Calculated properties

crystal, symmetry, method, remark, result, observed
Li2AgGa2, R-3m, r²SCAN, -, shear elastic modulus 32 GPa; modulus of elasticity 80 GPa, -
L21 FeCo2Si, -, "r2SCAN+DMFT at 600 K with a fixed double counting, paramagnetic, with an assumed rate for phonons", -, thermoelectric power calculated within DMFT at 600 K -45.9 μV K⁻¹, -
Pd5Se4, P21/c, "r2SCAN, for the best-conducting or the mean polarisation", above a zero of ε1 at 3.38 eV that is too damped to count, lowest plasmon excitation energy (polarization-averaged or polarized along the best-conducting direction) 16.52 eV, -
orthorhombic Ti3ScN4, Cmmm, PBEsol, -, line resistivity at 8 nm linewidth and 300 K (square cross-section) 23.2 micro-ohm cm, -
rhombohedral Sn3Te4, R-3m, Boltzmann equation in r2SCAN+rVV10, -, "off-diagonal fraction κ_OD/κ_L at 300 K (BTE, r2SCAN) 5.00 %; mean fractional phonon linewidth ⟨Γ/ω⟩ at T = 300 K from r²SCAN 1.9 %", -
cubic gadolinium hafnate, Fd-3m, "HSE06, on the structure from r2SCAN", -, ion-clamped dielectric constant 4.06, -
tetragonal Cu4BaAs3, P4/mmm, r²SCAN, -, shear elastic modulus 27 GPa; modulus of elasticity 72 GPa, -
tetragonal In4CdP4Se(120) slab, I-4, r2SCAN+rVV10, -, γ_surf 0.78 J m⁻², -
rhombohedral BiCu4P10, R3m, r²SCAN, -, incompressibility 87 GPa, -
monoclinic silicon disulfide, P21/c, optB86b-vdW, -, E_f -0.67 eV per atom, "SiS2 (Ibam): formation enthalpy -250 kJ/mol, or -0.88 eV/atom (298 K, thermochemical tables)"
monoclinic Cr2Hf2C3, C2/m, r²SCAN, -, E_f -0.57 eV per atom, -
monoclinic Rh7Y3P4, C2/m, r²SCAN, -, magnetic moment per atom 0.00 μB/atom, -
monoclinic SiTeS, P21/c, "r2SCAN+rVV10 with independent particles and HSE06's gap, where absorption reaches 1 per μm", "by direct transitions alone, 0.14 eV above the indirect gap", photon energy at α = 1 × 10⁴ cm⁻¹ 2.81 eV, -
famatinite-type InGa3P4, I-42m, r²SCAN, -, r2SCAN high-frequency relative permittivity 9.52, -
orthorhombic Zn4Se3S, Pmn21, "r2SCAN+rVV10 with the gap of HSE06, with independent particles", -, thin-film extinction coefficient (k) at λ = 248 nm 0.74; film n at 248 nm 3.45, -
rhombohedral AlZnSbTe, R3m, HSE06, -, "largest principal value of the lattice thermal conductivity tensor at 300 K (HSE06, phonon BTE) 16.06 W m⁻¹ K⁻¹", -
orthorhombic Hf4BaN6, Cmcm, r2SCAN+rVV10, -, calculated E_gap 0.70 eV, -
CsBa2Bi2O7, I4mm, r²SCAN, -, incompressibility 87 GPa, -
MgRuF6, R-3, r²SCAN, -, volumetric mass density 3.97 g/cm^3; formation energy with respect to competing phases -39 meV per atom; energy of cohesion 4.34 eV per atom, -
tetragonal SnBeP2, I-42d, "a thermal average over PBEsol's bands (fitted to HSE06's, with spin-orbit coupling)", -, valence-band conductivity effective mass based on HSE06 bands 0.415 m_0, -
orthorhombic SnAuCa(010) slab, Imm2, r²SCAN, -, γ_surf 0.78 J m⁻², -
rhombohedral SmKS2, R-3m, r2SCAN+rVV10, -, E_f -2.18 eV per atom, -
rhombohedral calcium hexafluoroplatinate, R-3, r2SCAN+rVV10, -, E_f -2.60 eV per atom, -
orthorhombic TaCu2RbTe4, Ama2, r²SCAN, -, calculated E_gap 1.43 eV, -